DFT results

crystal  space group  case  theory  remark  result  measured
AlIn$_2$N$_2$As  Pm, No. 6  -1.6% biaxial strain parallel to (010)  PBEsol  -  distance from nitrogen to the furthest atom in its first coordination sphere 2.353 Å; ε$_⊥$ (normal to the (010) plane) 1.305 %  -
AlSc$_2$N$_3$  C2/m, No. 12  -  PET-OMAD-S (machine-learned potential)  -  formation energy from the elements -1.7 eV atom⁻¹  -
Al$_3$P$_2$As  I$\bar{4}$m2, No. 119  -  GFN1-xTB (tight binding)  -  V/N 21 Å3/atom  -
InScO$_3$  R32, No. 155  +1% biaxial strain parallel to (0001)  PBEsol  -  calculated band gap E$_g$ 2.8 eV  -
Al$_4$GaSb$_5$  Imm2, No. 44  -  MACE-MPA-0 (machine-learned potential)  -  V/N 30 Å3/atom  -
RhNiAl2  P4/mmm  -  PBE  -  near-Fermi-level density of states (DOS, window half-width ≈ 0.2 eV) 0.419 states/eV per atom; average v$_F$ 4.780 10⁵ m/s; shear modulus (VRH average) 79.51 GPa; modulus of elasticity (Hill average) 206.9 GPa; single-crystal elastic constant C11 240.8 GPa; single-crystal elastic constant C12 134.2 GPa  -
CsCl-type RbBr  Pm$\bar{3}$m, No. 221  uniaxial [110] strain of +2.25%, laterally clamped  PBE  without LO-TO splitting  top zone-centre optical mode 62 1/cm  RbBr (Fm-3m): highest zone-centre phonon 88 cm⁻¹ (film, far-infrared transmission)
LaLuO3  P3m1  -  SevenNet-l3i5+D3(BJ) (machine-learned potential)  doubtful: the cell is unstable against strain in DFT  single-crystal elastic constant C11 201.7 GPa; single-crystal elastic constant C12 150.4 GPa; single-crystal elastic constant C13 84.68 GPa; single-crystal elastic constant C33 150.2 GPa; single-crystal elastic constant C44 64.18 GPa  -
HgCdS$_2$  P$\bar{4}$m2, No. 115  -  PBEsol  -  calculated band gap E$_g$ 0.2 eV  -
NbBiO$_4$  Cmmm, No. 65  -  SevenNet-0 (machine-learned potential)  -  B$_0$ 152 GPa  -
cubic ZnS  -  -  GW (G₀W₀@LDA)  -  calculated band gap E$_g$ 3.4 eV  band gap 3.66 eV (β)
BaSrZr2O6  Pmm2  +1.5% biaxial strain in the (001) plane  r2SCAN  -  strain-induced change in total energy 7.081 meV/atom; ⟨σ$_∥$⟩ (tension positive) 5.048 GPa  -